Simulation summary

Within DFT (LDA), La4Ga2Al4SnGe (space group Imm2) is found to have a volume of 23.5 Å³/atom.
In the lab, PdSn2 (I41/acd) shows a volume of 21.37 Å³/atom (diffraction). PdSn2 (space group Fm-3m, #225) was studied in PET-OMAD-S (machine-learned potential), where its volume equals 22.3 Å³/atom.
Within r2SCAN+D3(BJ)-ATM, La2GaSbTe6 (space group Cm, #8) is found to have a volume of 37.0 Å³/atom.
Within r2SCAN+rVV10, SrCa2LaNi (space group P4/mmm) is found to have a volume of 35.9 Å³/atom.
AlB2 (space group P6/mmm) was studied in PET-OMAD-S (machine-learned potential), where its volume equals 8.5 Å³/atom.
Within DFT-PBEsol, AgHfSb (space group P4/nmm) is found to have a volume of 21.7 Å³/atom.
When AuCu3 (Pm-3m) is measured, the volume is 13.08 Å³/atom (diffraction). AuCu3 (space group R-3m, #166) was studied in MACE-MPA-0 (machine-learned potential), where its volume equals 13.6 Å³/atom.
NaAgGa2Te4 (space group I-4, #82) (under biaxial strain of -0.75% in the (001) plane) was studied in WC, where its volume equals 31.6 Å³/atom.
SrBi2In2O7 (space group R32, #155) was studied in DFT-PBEsol, where its volume equals 19.2 Å³/atom.
Within AM05, NiGa2Al6 (space group P-62m, #189) is found to have a volume of 15.7 Å³/atom.
FeRuB2 (space group Imm2, #44) was studied in DFT (LDA), where its volume equals 9.1 Å³/atom.
Within DFT-r2SCAN, ordered Pt3Si0.5Ge1.5 (space group C2/m, #12) (+1.6% strain applied along the [100] axis) is found to have a volume of 15.9 Å³/atom.
SrAlPdGe2 (space group I-4m2, #119) was studied in WC, where its volume equals 19.7 Å³/atom.
Measurements on BCl (P42/nmc) find a volume of 22.29 Å³/atom (diffraction). Within r2SCAN+D3(BJ), BCl (space group P4_2/nmc, #137) is found to have a volume of 21.5 Å³/atom.
Within DFT-PBEsol, CrIr5 (space group P-62m, #189) is found to have a volume of 13.6 Å³/atom.
InGa2AsSb2 (space group P3m1, #156) (under biaxial strain of -1.5% in the (10-10) plane) was studied in DFT-PBEsol, where its volume equals 28.0 Å³/atom.